Formula	Space group	Case	Functional	Remark	Result	experiment
InAu₃Ag₂	C2	-	SevenNet-l3i5 (machine-learned potential)	-	shear sound speed (polycrystalline) 0.894 km/s; Θ_D (elastic) 114.2 K	-
(10-10) Cr₄Mo₃V₂ surface	P-3m1	10.9 Å thick	GGA-PBEsol	-	surface energy 3.5 J m-2	-
Ru₂Ti₅C₃	R-3m	neutral Ru-on-Ti antisite (site 3 of 3), 40-atom supercell, referenced to the pure elements	r²SCAN	-	formation enthalpy 1.6 eV	-
(110) Cu₃TlSe₂ surface	C2/m	11.1 Å thick	GGA-PBEsol	-	surface energy 0.4 J m-2	-
TaScN₂	P6₃/mmc	-	r²SCAN	-	volume 11 Å³ per atom	-
manganese tetraboride (MnB₄)	-	(010) thin film, ~11 Å thick	HSE	-	calculated band gap 0.0 eV	-
(11-20) 1T-palladium diselenide surface	-	3.8 Å thick	DFT-LDA	doubtful: it includes the strain energy of another functional's geometry	surface energy 0.6 J m-2	-
beta-CuCNS	R3m	Hf atom occupying a Cu lattice site, 1/8 substitution	r²SCAN	doubtful: two programs disagree under PBEsol	maximum atom-resolved spin moment 1.027 Bohr magnetons	-
(110) AlRu₄Ta₂Ti surface	P4/mmm	10.9 Å thick	r2SCAN+SOC	-	workfunction 4.6 eV	-
(100) CuNb₂Si₂ surface	Immm	7.3 Å thick	r²SCAN	-	surface energy 2.5 J m-2	-
Ta4CS5	C2/m	-	PET-OMAD-S (machine-learned potential)	without LO-TO splitting	top zone-centre optical mode 757 cm-1	-
KNaGdTaO5	P4/nmm	(100) surface, 5.6 Å film	r²SCAN	-	surface energy 0.8 J m-2	-
Mo₂WSe₃Te₃	Cm	-	MS0	doubtful	effective mass of electrons 0.51 m₀	-
Al3GaSb2As2	Amm2	-	DFT-LDA	-	volume 27 Å³ per atom	-
La3Se2S	P-3m1	neutral La vacancy (next to 3 S and 3 Se), 24-atom cell, from the pure elements	GGA-PBEsol	-	formation enthalpy 2.5 eV	-
Ga₃In₃S₂Te₄	Cm	nanosheet, 3-layer slab	HSE06+D3	-	calculated band gap 1.7 eV	-
Ti3InAl2	P4/mmm	(110) surface, 4.0 Å film	r²SCAN	-	workfunction 4.1 eV	-
Al₄Sc₅La	P4/mmm	-	r²SCAN	-	a-axis lattice constant 3.375 Å; c 18.84 Å	-
Zn₅SSe₃Te	R3m	-	DSH	-	calculated max. energy gap near E_F 1.749 eV; calculated energy gap between occupied and unoccupied states 1.749 eV	-
silver monofluoride (AgF)	P6₃/mmc	-	PET-MAD-S 1.6 (machine-learned potential)	-	volume 14 Å³ per atom	AgF (Fm-3m): volume 14.89 Å³/atom (diffraction)
(11-20) Al₄PtCo₂Ru surface	R-3m	4.1 Å thick	GGA-PBEsol	-	electronic density of states near the Fermi level (within about 0.2 eV) 1.155 states/eV per atom; spin polarization P close to the Fermi level -46.91 %; maximum atom-resolved spin moment 0.701 Bohr magnetons	-
Sr₃Li₄Si₂N₆	C2/m	P atom occupying a N lattice site (7-fold site), 1/18 substitution	HSE	-	calculated max. energy gap near E_F 3.101 eV; calculated energy gap between occupied and unoccupied states 3.101 eV	-
(11-20) CeBaN₂ surface	P6₃/mmc	3.6 Å thick	HSE	-	calculated smallest valence-to-conduction band gap at the same k-point 1.241 eV	-
Pb8S3SeTe4	R-3m	neutral Te vacancy (site 2 of 2), 32-atom cell, from the pure elements	MACE-MPA-0 (machine-learned potential)	-	formation enthalpy 1.8 eV	-
(100) WNbTaSi₆ surface	Fmm2	9.2 Å thick	HSE	-	electronic density of states near the Fermi level (within about 0.2 eV) 0.266 states/eV per atom	-
Bi₄GaIn₃	P-43m	Al atom occupying a Ga lattice site, 1/4 substitution	GGA-PBEsol	-	electronic density of states near the Fermi level (within about 0.4 eV) 0.483 states/eV per atom	-
Sr2AgAuO4	C2/m	neutral Ag-on-Sr antisite, 24-atom cell	HSE	-	calculated max. energy gap near E_F 2.018 eV; calculated energy gap between occupied and unoccupied states 0.000 eV; maximum atom-resolved spin moment 0.221 Bohr magnetons	-
GaZn₂Sc	P4/mmm	neutral Sc-on-Zn antisite, 32-atom supercell, referenced to the pure elements	PET-OMat-S (machine-learned potential)	-	formation enthalpy 0.1 eV	-
Ti₃As	I-4	-	HSE	-	electronic density of states near the Fermi level (within about 0.4 eV) 0.494 states/eV per atom	-
TiZr₂HfSe₈	C2/m	-	DFT-LDA	-	calculated band gap 0.0 eV	-
Mo₂V	I4/mmm	-	r²SCAN	-	a-axis lattice constant 3.091 Å; c 9.270 Å	-
Ti2SnN	R3m	(11-20) surface, 9.2 Å film	DFT-LDA	doubtful: it includes the strain energy of another functional's geometry	surface energy 1.8 J m-2	-